cubic SrF2 by DFT-PBE => lowest optical-branch frequency at the BZ center (negative for an imaginary mode) 195.2 cm-1, orientationally averaged electronic relative permittivity ε_r,∞ 2.215, orientationally averaged refractive index in the long-wavelength limit 1.488, linear birefringence (e-ray index minus o-ray index) 0.000 [observed: electronic permittivity = 2.07 (on a single crystal), refractive index = 1.438 (single crystal, at 589 nm, undoped, refractometer)]
Al3AsSb2 [Imm2, orthorhombic] by PET-MAD-S 1.6 (machine-learned potential) => volume per atom 27.2 Å³ per atom
ordered Ta0.5Nb0.5C [P-6m2, hexagonal] by DFT-PBEsol => unit-cell parameter a 3.680 Å, lattice parameter c 4.389 Å, ρ 9.612 g/cm³, average nearest-neighbor distance ⟨d_NN⟩ 2.124 Å
MgNi2O3 [P-3m1, trigonal], ε_biax = -3% in the (0001) plane by PBE+U => directionally averaged hole effective mass (harmonic mean) 1.084 m_e, maximum local spin moment 1.761 μB
Pb2BiTaO6 [Amm2, orthorhombic], ε_biax = -1% in the (001) plane by DFT-PBEsol => conduction-band effective mass 0.53 m_e
CdNi3O4 [Pm-3m], +0.5% uniaxial strain along [111] by DFT-PBEsol => unit-cell parameter a 4.297 Å, ρ 7.378 g/cm³, average nearest-neighbor distance ⟨d_NN⟩ 2.148 Å, minimum first-shell distance around Ni 2.148 Å, longest center-to-vertex distance in the Ni coordination polyhedron 2.148 Å, average transverse strain -0.205 %
FeNi2 [Cmmm, orthorhombic], ε_biax = -0.75% in the (100) plane by PET-OMat-S (machine-learned potential) => total energy per atom referenced to zero strain 0.788 meV/atom, average in-plane stress (tensile positive) -1.585 GPa
MgCo7O8 [P3m1, trigonal] by rigid-ion Morse (force field) (remark: not the ground state; without LO-TO splitting) => highest Γ-point phonon frequency 656 cm-1
Hf2ZrNbO8 [Pmm2, orthorhombic], ε_biax = +2.4% in the (010) plane by SCAN => volume per atom 11.2 Å³ per atom
InGaS3 [I4/mcm, tetragonal] by MACE-MPA-0 (machine-learned potential) (remark: without LO-TO splitting) => highest Γ-point phonon frequency 367 cm-1
marcasite FeTe2 [Pnnm, orthorhombic], under uniaxial strain of -3% in the [010] direction by DFT-PBE => unit-cell parameter a 5.296 Å, b lattice parameter 6.070 Å, lattice parameter c 3.907 Å, ρ 8.226 g/cm³, average nearest-neighbor distance ⟨d_NN⟩ 2.512 Å, minimum first-shell distance around Te 2.512 Å [observed: FeTe2 (Pnnm): a = 5.29, b = 6.27, c = 3.86 Å (on the paper's own axes); unstrained FeTe2 (frohbergite, Pnnm): density = 8.094 g/cm³ (X-ray)]
NbTa [Pm-3m] by SCAN (remark: without LO-TO splitting) => highest Γ-point phonon frequency 188 cm-1